Relaxed structures from a DFT study of interstitial Co in ZrO2 (P21/c)

They can include metastable forms and reference structures, such as a clean host or a free molecule. Learned potentials proposed many of the starting structures, and made any amorphous part.

A periodic cell (CoO48Zr24, charge +1, net moment 2 μB), relaxed in DD-RSH-CAM:
73
Lattice="6.0144 -5.2253 -5.2696 6.0144 5.2253 -5.2696 3.4302 0 10.5104" pbc="T T T"
O 8.518 0.876 -7.114
Zr 10.207 -0.228 -6.767
Zr 7.312 -2.797 -6.374
Zr 7.34 2.366 -6.397
O 9.035 -1.724 -6.044
O 10.94 1.266 -5.379
O 6.233 -1.274 -5.176
O 11.371 -1.271 -5.135
O 6.216 3.956 -5.127
O 8.137 1.717 -4.512
O 8.078 -3.49 -4.446
Zr 9.832 -2.374 -4.158
Zr 9.86 2.79 -4.182
Zr 6.965 0.221 -3.787
Zr 12.087 0.21 -3.743
Zr 6.755 -5.021 -3.61
O 8.653 -0.885 -3.441
O 5.39 1.333 -2.804
O 10.524 1.334 -2.776
O 5.283 -3.861 -2.717
O 5.875 -1.371 -2.568
O 10.95 -1.354 -2.508
O 5.768 3.886 -2.481
O 7.683 0.894 -1.872
O 12.843 0.895 -1.864
O 7.651 -4.347 -1.834
O 2.57 0.903 -1.84
Zr 4.403 -0.211 -1.675
Zr 9.391 -0.223 -1.537
Zr 14.536 -0.226 -1.545
Zr 6.494 -2.833 -1.085
Zr 6.515 2.39 -1.104
O 3.08 -1.744 -0.841
O 8.203 -1.721 -0.801
O 8.203 3.517 -0.805
O 4.943 1.262 -0.16
O 10.084 1.268 -0.159
Co 2.569 -0.005 -0.009
O 5.39 -1.28 0.085
O 10.519 -1.275 0.114
O 7.257 -3.517 0.781
O 7.263 1.712 0.76
O 12.399 1.716 0.757
Zr 8.961 -2.394 1.086
Zr 8.968 2.833 1.082
Zr 6.067 0.22 1.501
Zr 11.211 0.216 1.493
O 2.573 -0.91 1.823
O 7.759 -0.902 1.82
O 12.921 -0.9 1.826
O 7.774 4.314 1.844
O 9.672 -3.882 2.495
O 4.484 1.33 2.472
O 9.653 1.347 2.464
O 4.915 -1.35 2.73
O 10.078 -1.341 2.732
O 10.104 3.889 2.752
O 6.814 0.904 3.381
Zr 3.38 -0.217 3.721
Zr 8.515 -0.217 3.698
Zr 5.626 -2.837 4.139
Zr 5.62 2.385 4.143
O 7.331 -1.715 4.443
O 7.325 3.506 4.465
O 9.197 -3.952 5.141
O 4.061 1.262 5.113
O 9.231 1.264 5.09
O 4.512 -1.269 5.382
O 6.385 1.703 6.03
Zr 8.093 -2.398 6.311
Zr 8.074 2.828 6.329
Zr 5.195 0.211 6.772
O 6.937 -0.883 7.058

A periodic cell (CoO48Zr24, charge +2, net moment 1 μB), relaxed in HSE06:
73
Lattice="6.0144 -5.2253 -5.2696 6.0144 5.2253 -5.2696 3.4302 0 10.5104" pbc="T T T"
O 8.514 0.876 -7.078
Zr 10.201 -0.234 -6.756
Zr 7.295 -2.763 -6.388
Zr 7.337 2.385 -6.398
O 9.048 -1.759 -6.063
O 10.935 1.255 -5.357
O 6.265 -1.256 -5.193
O 11.39 -1.294 -5.145
O 6.313 4.01 -5.142
O 8.152 1.758 -4.487
O 8.09 -3.55 -4.448
Zr 9.862 -2.386 -4.152
Zr 9.904 2.762 -4.162
Zr 6.999 0.233 -3.794
Zr 12.1 0.194 -3.732
Zr 6.702 -5.001 -3.569
O 8.686 -0.877 -3.472
O 5.405 1.343 -2.795
O 10.525 1.326 -2.752
O 5.266 -3.844 -2.685
O 5.92 -1.383 -2.595
O 10.986 -1.357 -2.518
O 5.78 3.881 -2.486
O 7.648 -4.379 -1.809
O 2.563 0.85 -1.769
O 7.674 0.853 -1.844
O 12.841 0.869 -1.835
Zr 4.484 -0.226 -1.711
Zr 14.56 -0.209 -1.556
Zr 9.412 -0.225 -1.533
Zr 6.519 -2.837 -1.065
Zr 6.525 2.392 -1.099
O 8.229 3.482 -0.854
O 8.243 -1.758 -0.826
O 3.095 -1.676 -0.832
O 4.871 1.214 -0.138
O 10.075 1.268 -0.142
Co 2.587 0 -0.005
O 5.431 -1.295 0.071
O 10.555 -1.269 0.103
O 7.257 -3.495 0.814
O 7.225 1.742 0.779
O 12.387 1.756 0.787
Zr 8.981 -2.39 1.083
Zr 8.979 2.828 1.074
Zr 6.07 0.208 1.517
Zr 11.217 0.223 1.494
O 2.608 -0.851 1.759
O 7.789 -0.87 1.795
O 12.956 -0.855 1.805
O 7.808 4.341 1.812
O 9.683 -3.874 2.511
O 4.479 1.333 2.501
O 9.643 1.356 2.479
O 4.932 -1.353 2.719
O 10.105 -1.328 2.712
O 10.136 3.891 2.729
O 6.807 0.883 3.418
Zr 3.402 -0.205 3.726
Zr 8.53 -0.195 3.693
Zr 5.634 -2.836 4.147
Zr 5.637 2.396 4.156
O 7.358 -1.731 4.416
O 7.39 3.482 4.451
O 4.073 1.26 5.135
O 9.24 1.293 5.106
O 9.185 -3.932 5.159
O 4.527 -1.262 5.365
O 6.386 1.742 6.085
Zr 8.097 -2.39 6.295
Zr 8.09 2.832 6.329
Zr 5.199 0.203 6.774
O 6.967 -0.848 7.04

A periodic cell (CoO48Zr24, charge -1, net moment 2 μB), relaxed in HSE06 with forces of up to 0.12 eV/Å left:
73
Lattice="6.0144 -5.2253 -5.2696 6.0144 5.2253 -5.2696 3.4302 0 10.5104" pbc="T T T"
O 8.55 0.859 -7.048
Zr 10.333 -0.247 -6.785
Zr 7.374 -2.856 -6.363
Zr 7.352 2.393 -6.376
O 9.15 -1.868 -6.199
O 10.976 1.373 -5.419
O 11.687 -1.349 -5.258
O 6.263 3.963 -5.186
O 6.237 -1.279 -5.138
O 8.111 -3.485 -4.496
Co 9.392 0.346 -4.395
O 8.049 1.812 -4.389
Zr 9.894 -2.301 -4.276
Zr 12.03 0.161 -3.782
Zr 6.843 0.187 -3.679
O 8.468 -1.053 -3.315
O 5.386 -3.88 -2.772
O 10.438 1.341 -2.797
O 5.319 1.342 -2.747
O 5.88 3.858 -2.593
O 5.778 -1.345 -2.489
O 10.978 -1.338 -2.487
O 12.812 0.873 -1.862
O 7.701 -4.346 -1.843
O 2.501 0.821 -1.822
O 7.682 0.828 -1.822
Zr 14.55 -0.23 -1.58
Zr 9.395 -0.262 -1.501
Zr 4.246 -0.206 -1.514
Zr 6.523 -2.843 -1.109
Zr 6.529 2.393 -1.147
O 8.316 3.446 -0.876
O 3.069 -1.736 -0.802
O 8.214 -1.73 -0.749
O 10.108 1.238 -0.135
O 4.96 1.269 -0.133
O 10.541 -1.292 0.137
O 5.408 -1.223 0.123
O 7.258 -3.519 0.79
O 7.314 1.693 0.772
O 12.401 1.724 0.798
Zr 8.954 -2.412 1.117
Zr 3.853 -2.288 1.102
Zr 8.994 2.827 1.07
Zr 0.923 0.244 1.502
Zr 11.234 0.195 1.537
Zr 6.086 0.262 1.521
O 7.788 -0.899 1.845
O 12.95 -0.885 1.796
O 2.676 -0.805 1.795
O 7.796 4.296 1.815
O 9.65 -3.899 2.493
O 9.668 1.334 2.496
O 4.545 1.36 2.511
O 4.98 -1.346 2.748
O 10.126 3.864 2.724
O 10.118 -1.352 2.756
O 6.855 0.896 3.432
Zr 3.412 -0.2 3.719
Zr 8.548 -0.232 3.727
Zr 5.641 -2.851 4.149
Zr 5.632 2.384 4.152
O 7.352 -1.746 4.446
O 7.353 3.5 4.448
O 9.195 -3.969 5.112
O 4.069 1.261 5.136
O 9.217 1.267 5.121
O 4.563 -1.273 5.376
O 6.397 1.724 6.061
Zr 8.121 2.849 6.334
Zr 8.106 -2.409 6.35
Zr 5.218 0.209 6.776
O 6.934 -0.885 7.065

A periodic cell (CoO48Zr24, charge +2, net moment 1 μB), relaxed in DD-RSH-CAM with forces of up to 0.11 eV/Å left:
73
Lattice="6.0144 -5.2253 -5.2696 6.0144 5.2253 -5.2696 3.4302 0 10.5104" pbc="T T T"
O 8.538 0.913 -7.114
Zr 10.194 -0.227 -6.752
Zr 7.3 -2.777 -6.376
Zr 7.338 2.378 -6.396
O 9.027 -1.724 -6.031
O 10.948 1.269 -5.37
O 6.251 -1.27 -5.179
O 11.376 -1.283 -5.131
O 6.25 3.984 -5.12
O 8.114 -3.588 -4.484
O 8.173 1.723 -4.518
Zr 9.862 -2.379 -4.154
Zr 9.9 2.776 -4.174
Zr 7.006 0.226 -3.798
Zr 12.105 0.205 -3.738
Zr 6.703 -5.009 -3.584
O 8.662 -0.913 -3.436
O 5.41 1.33 -2.803
O 10.54 1.33 -2.77
O 5.279 -3.851 -2.698
O 5.906 -1.376 -2.582
O 10.969 -1.354 -2.507
O 5.775 3.894 -2.477
O 7.699 0.891 -1.881
O 12.862 0.899 -1.866
O 7.659 -4.346 -1.845
Zr 4.482 -0.218 -1.696
O 2.563 0.827 -1.72
Zr 9.409 -0.227 -1.53
Zr 14.548 -0.221 -1.546
Zr 6.52 -2.835 -1.068
Zr 6.534 2.392 -1.104
O 8.22 -1.721 -0.79
O 3.072 -1.637 -0.796
O 8.221 3.517 -0.842
O 4.933 1.239 -0.16
O 10.093 1.271 -0.155
Co 2.587 0 -0.005
O 5.413 -1.285 0.073
O 10.537 -1.272 0.115
O 12.411 1.718 0.75
O 7.28 -3.524 0.782
O 7.266 1.721 0.753
Zr 8.98 -2.388 1.087
Zr 8.981 2.834 1.076
Zr 6.082 0.219 1.507
Zr 11.221 0.226 1.491
O 2.608 -0.827 1.71
O 7.768 -0.9 1.826
O 12.93 -0.893 1.842
O 7.79 4.314 1.843
O 9.71 -3.875 2.507
O 4.499 1.336 2.479
O 9.661 1.353 2.467
O 4.906 -1.352 2.723
O 10.09 -1.331 2.731
O 10.116 3.889 2.752
O 6.825 0.91 3.387
Zr 3.399 -0.192 3.714
Zr 8.525 -0.206 3.698
Zr 5.636 -2.839 4.143
Zr 5.634 2.39 4.154
O 7.335 -1.702 4.449
O 7.349 3.503 4.478
O 4.08 1.258 5.117
O 9.255 1.281 5.091
O 9.204 -3.941 5.157
O 4.521 -1.259 5.384
O 6.395 1.706 6.072
Zr 8.095 -2.392 6.298
Zr 8.081 2.832 6.334
Zr 5.202 0.191 6.786
O 6.956 -0.882 7.076

A periodic cell (CoO48Zr24, charge +2, net moment 3 μB), relaxed in DD-RSH-CAM:
73
Lattice="6.0144 -5.2253 -5.2696 6.0144 5.2253 -5.2696 3.4302 0 10.5104" pbc="T T T"
O 8.53 0.896 -7.11
Zr 10.192 -0.233 -6.749
Zr 7.297 -2.761 -6.385
Zr 7.349 2.379 -6.405
O 9.026 -1.728 -6.03
O 10.949 1.259 -5.361
O 6.25 -1.26 -5.188
O 11.371 -1.293 -5.129
O 6.283 4.004 -5.12
O 8.087 -3.553 -4.455
O 8.174 1.727 -4.519
Zr 9.903 2.76 -4.164
Zr 9.851 -2.38 -4.145
Zr 7.008 0.232 -3.801
Zr 12.106 0.195 -3.733
Zr 6.696 -5 -3.556
O 8.67 -0.897 -3.44
O 5.415 1.333 -2.809
O 10.541 1.324 -2.764
O 5.274 -3.849 -2.69
O 5.912 -1.378 -2.59
O 10.968 -1.356 -2.503
O 5.77 3.891 -2.472
O 7.694 0.889 -1.876
O 12.861 0.896 -1.863
O 7.655 -4.353 -1.829
O 2.572 0.863 -1.775
Zr 4.489 -0.227 -1.724
Zr 9.406 -0.225 -1.529
Zr 14.552 -0.216 -1.549
Zr 6.518 -2.835 -1.059
Zr 6.529 2.389 -1.097
O 3.098 -1.673 -0.825
O 8.219 -1.725 -0.794
O 8.212 3.512 -0.827
O 4.901 1.22 -0.16
O 10.093 1.271 -0.154
Co 2.587 0 -0.005
O 5.413 -1.29 0.077
O 10.537 -1.272 0.115
O 7.274 -3.522 0.788
O 7.251 1.717 0.754
O 12.411 1.723 0.754
Zr 8.976 -2.388 1.087
Zr 8.978 2.833 1.076
Zr 6.077 0.214 1.509
Zr 11.223 0.224 1.49
O 2.599 -0.864 1.765
O 7.769 -0.897 1.824
O 12.936 -0.891 1.837
O 7.791 4.313 1.845
O 9.7 -3.869 2.504
O 4.494 1.329 2.481
O 9.662 1.355 2.464
O 4.915 -1.357 2.726
O 10.089 -1.325 2.725
O 10.121 3.895 2.749
O 6.824 0.911 3.386
Zr 3.398 -0.207 3.721
Zr 8.524 -0.197 3.694
Zr 5.639 -2.839 4.144
Zr 5.637 2.391 4.154
O 7.341 -1.705 4.442
O 7.364 3.507 4.476
O 4.084 1.261 5.119
O 9.259 1.291 5.089
O 9.203 -3.936 5.153
O 4.517 -1.262 5.381
O 6.403 1.712 6.057
Zr 8.097 -2.392 6.289
Zr 8.086 2.835 6.327
Zr 5.203 0.206 6.779
O 6.96 -0.874 7.059

A periodic cell (CoO48Zr24, charge -1), relaxed in DD-RSH-CAM with forces of up to 0.22 eV/Å left:
73
Lattice="6.0144 -5.2253 -5.2696 6.0144 5.2253 -5.2696 3.4302 0 10.5104" pbc="T T T"
O 8.552 0.911 -7.129
Zr 10.256 -0.268 -6.78
Zr 7.374 -2.87 -6.366
Zr 7.363 2.394 -6.378
O 9.157 -1.912 -6.22
O 10.881 1.31 -5.373
O 11.676 -1.396 -5.244
O 6.247 3.954 -5.159
O 6.225 -1.28 -5.124
O 8.106 -3.492 -4.5
Co 9.527 0.319 -4.431
O 8.12 1.73 -4.44
Zr 9.909 -2.292 -4.286
Zr 12.014 0.157 -3.75
Zr 6.842 0.21 -3.714
O 8.534 -0.919 -3.424
O 5.389 -3.872 -2.753
O 5.337 1.335 -2.769
O 10.527 1.428 -2.712
O 5.837 3.864 -2.57
O 5.79 -1.336 -2.486
O 10.973 -1.328 -2.449
O 7.705 -4.312 -1.86
O 7.711 0.867 -1.881
O 12.863 0.899 -1.869
O 2.51 0.825 -1.844
Zr 14.54 -0.235 -1.571
Zr 4.241 -0.223 -1.511
Zr 9.4 -0.234 -1.503
Zr 6.496 -2.854 -1.084
Zr 6.529 2.388 -1.15
O 3.058 -1.71 -0.756
O 8.188 -1.714 -0.787
O 8.289 3.477 -0.84
O 4.986 1.238 -0.152
O 10.117 1.234 -0.131
O 5.393 -1.26 0.143
O 10.499 -1.295 0.14
O 7.25 -3.532 0.748
O 7.332 1.659 0.735
O 12.425 1.699 0.759
Zr 8.941 -2.41 1.104
Zr 3.847 -2.283 1.143
Zr 8.981 2.826 1.078
Zr 11.224 0.208 1.522
Zr 0.915 0.251 1.517
Zr 6.086 0.259 1.519
O 12.912 -0.915 1.806
O 2.634 -0.847 1.842
O 7.769 -0.926 1.857
O 7.776 4.257 1.852
O 9.663 -3.9 2.477
O 9.666 1.335 2.486
O 4.564 1.378 2.495
O 10.115 3.863 2.745
O 10.097 -1.354 2.766
O 4.962 -1.29 2.766
O 6.877 0.926 3.394
Zr 3.399 -0.198 3.731
Zr 8.551 -0.234 3.721
Zr 5.651 -2.843 4.153
Zr 5.638 2.379 4.152
O 7.345 -1.708 4.474
O 7.336 3.517 4.478
O 9.21 -3.968 5.117
O 4.08 1.261 5.124
O 9.245 1.265 5.109
O 4.543 -1.277 5.395
O 6.414 1.688 6.034
Zr 8.111 2.86 6.344
Zr 8.105 -2.409 6.356
Zr 5.22 0.206 6.779
O 6.919 -0.922 7.101

A periodic cell (CoO48Zr24, charge -1, net moment 2 μB), relaxed in DD-RSH-CAM:
73
Lattice="6.0144 -5.2253 -5.2696 6.0144 5.2253 -5.2696 3.4302 0 10.5104" pbc="T T T"
O 8.567 0.884 -7.074
Zr 10.332 -0.251 -6.796
Zr 7.377 -2.861 -6.367
Zr 7.358 2.39 -6.373
O 9.133 -1.851 -6.179
O 10.978 1.393 -5.441
O 11.684 -1.37 -5.253
O 6.243 3.956 -5.176
O 6.221 -1.279 -5.121
O 8.116 -3.507 -4.518
Co 9.429 0.332 -4.404
O 8.066 1.784 -4.411
Zr 9.888 -2.305 -4.276
Zr 12.041 0.162 -3.786
Zr 6.839 0.189 -3.674
O 8.451 -1.051 -3.297
O 5.4 -3.879 -2.786
O 5.331 1.338 -2.757
O 10.461 1.354 -2.803
O 5.864 3.86 -2.585
O 5.765 -1.336 -2.481
O 10.957 -1.333 -2.474
O 7.717 -4.319 -1.872
O 2.52 0.851 -1.854
O 7.698 0.856 -1.852
O 12.829 0.897 -1.885
Zr 14.544 -0.233 -1.576
Zr 9.384 -0.262 -1.494
Zr 4.24 -0.207 -1.511
Zr 6.524 -2.845 -1.112
Zr 6.529 2.394 -1.145
O 3.053 -1.706 -0.77
O 8.299 3.471 -0.845
O 8.192 -1.7 -0.723
O 10.123 1.239 -0.147
O 4.975 1.269 -0.143
O 5.391 -1.22 0.137
O 10.521 -1.296 0.15
O 7.331 1.668 0.746
O 7.278 -3.543 0.756
O 12.419 1.696 0.77
Zr 8.949 -2.41 1.121
Zr 3.853 -2.277 1.11
Zr 8.989 2.825 1.075
Zr 0.926 0.243 1.5
Zr 11.238 0.196 1.535
Zr 6.094 0.265 1.519
O 12.929 -0.916 1.819
O 2.657 -0.83 1.826
O 7.782 4.266 1.842
O 7.771 -0.922 1.873
O 9.663 -3.903 2.479
O 9.686 1.332 2.487
O 4.567 1.36 2.503
O 10.111 3.865 2.74
O 10.103 -1.351 2.772
O 4.965 -1.337 2.76
O 6.877 0.923 3.404
Zr 3.405 -0.202 3.725
Zr 8.544 -0.236 3.731
Zr 5.644 -2.854 4.146
Zr 5.637 2.382 4.147
O 7.335 -1.722 4.474
O 7.334 3.523 4.473
O 9.208 -3.968 5.099
O 4.086 1.261 5.122
O 9.233 1.264 5.112
O 4.548 -1.279 5.392
O 6.414 1.695 6.03
Zr 8.115 2.849 6.335
Zr 8.1 -2.408 6.351
Zr 5.223 0.208 6.773
O 6.913 -0.916 7.093
